Computed values

Formula; Symmetry; Case; Method; Remark; Result; observed
tetragonal LuInN2; #141; -; LDA; -; minimum optical phonon frequency ω_min at the Γ point (imaginary modes negative) 120.3 1/cm; -
LaCuIn; P63/mmc; -; r2SCAN; doubtful: it relaxed to a cell whose proportions differ from the given one's by over 8%; mean atomic volume 25 Å^3/atom; -
brownmillerite Ba2In2O5; -; +1.2% uniaxial strain along [100]; B3LYP; -; calculated minimum vertical band gap 2.488 eV; Ba2In2O5 (Ima2): optical gap = 2.94 eV (at an unstated temperature, by diffuse reflectance spectroscopy, on a polycrystal)
TaAg2Cu3; P4mm; -; HSE06; -; minimum optical phonon frequency ω_min at the Γ point (imaginary modes negative) 70.17 1/cm; -